Compound & Space group & System & measured & Method & Remark & Top optical phonon [cm⁻¹] \\
\hline
NiPt$_{2}$Fe & No. 123 & - & - & SevenNet-l3i5 (machine-learned potential) & without LO-TO splitting & 207 \\
Ga$_{2}$IrRuLa & No. 119 & - & - & PET-OMat-S (machine-learned potential) & without LO-TO splitting & 254 \\
MnAlSn & Pnma & - & - & DFT (r2SCAN) & without LO-TO splitting & 384 \\
wurtzite-stannite CdCu$_{2}$SiSe$_{4}$ & - & under +2.25% shear between [100] and [001] & - & PET-OMat-S (machine-learned potential) & without LO-TO splitting & 391 \\
InCr$_{2}$Sc$_{6}$S$_{3}$ & No. 12 & - & - & DFT-PBEsol & not the ground state; without LO-TO splitting & 369 \\
AlMg$_{2}$Hg$_{3}$Y$_{3}$La$_{3}$ & No. 44 & - & - & MACE-MPA-0 (machine-learned potential) & without LO-TO splitting & 217 \\
TaRuNiCu & Pmmm & -2.4% biaxial strain in the (001) plane & - & DFT (r2SCAN) & without LO-TO splitting & 263 \\
LiRh2Mg & Fm-3m & - & - & optB86b-vdW & without LO-TO splitting & 415 \\
MgLaPd2Ge2 & P-3m1 & - & - & DFT-PBEsol & without LO-TO splitting & 273 \\
Al$_{2}$In$_{4}$NSbAs$_{4}$ & No. 6 & uniaxial [100] strain of +0.5% & - & DFT-PBEsol & without LO-TO splitting & 486 \\
AgCuCa$_{10}$ & No. 139 & (110)-plane biaxial strain: -2.4% & - & DFT-PBEsol & without LO-TO splitting & 193 \\
Al$_{2}$Zn$_{2}$Ba & No. 123 & - & - & MACE-MPA-0 (machine-learned potential) & without LO-TO splitting & 215 \\
YCo2P2 & I4/mmm & - & - & DFT-PBEsol & without LO-TO splitting & 397 \\
anticotunnite lithia & - & - & Li2O (antifluorite, Fm-3m): highest zone-centre phonon 520 cm⁻¹ (powder, Raman spectroscopy) & DFT-PBEsol & without LO-TO splitting & 668 \\
SnZn$_{6}$O$_{8}$ & No. 225 & - & - & DFT-PBEsol & without LO-TO splitting & 581 \\
InWO$_{4}$ & No. 65 & (001)-plane biaxial strain: +3% & - & PET-MAD-S 1.6 (machine-learned potential) & without LO-TO splitting & 805 \\